- tetragonal beta-Bi2O3: PET-OMat-S+D3(BJ) (machine-learned potential) incompressibility 29 GPa [lab value: bulk modulus = 38 GPa (powder, synchrotron X-ray diffraction in a diamond anvil cell)]
- C15 ZrMo2: MACE-MPA-0 (machine-learned potential) incompressibility 167 GPa [lab value: bulk modulus = 200.4 GPa]
- tetragonal TiTaNiAl5 (P4/mmm, #123): TM electronic density of states near the Fermi level (within about 0.2 eV) 0.670 states/eV per atom, DOS spin polarization near E_F 27.60 %, largest on-site spin moment 0.462 Bohr magnetons
- cubic Cs6TaNbSe8 (P-43m, #215), at the lattice parameters of Cs6TaNbPo8: HSE06 computed direct band gap 2.904 eV, median optical transition energy 6.081 eV
- tetragonal YCoNiAs2 (P4/nmm, #129): MACE-MPA-0 (machine-learned potential) formation energy per atom -0.77 eV per atom
- orthorhombic CsRbAg2SSe (Amm2, #38): LAK (remark: doubtful: it includes the strain energy of another functional's geometry) formation energy per atom -0.84 eV per atom
- orthorhombic In2Ga3P5 (Imm2, #44), +1.6% equibiaxial strain in (100), other strain components zero: HSE06 effective mass of electrons 0.10 m₀
- Ca2CdPt4Ge3 (P-4m2): MS-B86bl electronic density of states near the Fermi level (within about 0.2 eV) 0.500 states/eV per atom